When a (100) slab of In₃P₂As in I-4m2 (4.3 Å film) is calculated with DFT (PBE), the ionization energy is 5.2 eV.

When the (0001) surface of α-quartz GeO2 in P3121 (9.5 Å film) is calculated with PBEsol+SOC, the ionization energy is 8.2 eV.

When a 2D sheet of molybdenum ditelluride (MoTe₂) is calculated with DFT (PBE), the ionization energy is 4.9 eV.

When a (100) slab of BaSeS₃ in P2₁/m (21.7 Å film) is calculated with HSE06@PBE, the ionization energy is 5.3 eV.

We ran PBE+D3(BJ) on the (11-20) surface of RbLiO in P63/mmc (3.4 Å film) and found that its ionization energy is 1.8 eV.

When a sheet of PbSnO2 in Pmma (2 layers) is calculated with HSE06@PBE, the ionization energy is 4.7 eV.

We ran PBE+D3 on a 2D sheet of tetradymite-type Bi₂Te₂Se (1 layer) and found that its ionization energy is 5.4 eV.

Measurements on GeSe (orthorhombic (GeS-type, Pnma)) find an ionisation energy of 5.47 eV (photoemission). We ran DFT-LDA on a 2D sheet of orthorhombic germanium selenide (1 layer) and found that its ionization energy is 4.4 eV.

When a neutral Pb vacancy in a sheet of PbSiCTe (36-atom cell) is calculated with HSE06 hybrid DFT (remark: doubtful: the step to a band edge, which was taken from another method's bands, may not hold here), the ionization energy is 4.6 eV.

When a 2D sheet of SnPtSSe₃ in Pm (1 layer) is calculated with r2SCAN+rVV10 (remark: doubtful), the ionization energy is 5.6 eV.

When a 2D sheet of platinum disulfide (PtS₂) in P-3m1 (1 layer) is calculated with DFT (PBEsol), the ionization energy is 6.2 eV.

When a (11-20) slab of CaCd₂P₂ in P-3m1 (6.4 Å film) is calculated with PBE+D3, the ionization energy is 4.4 eV.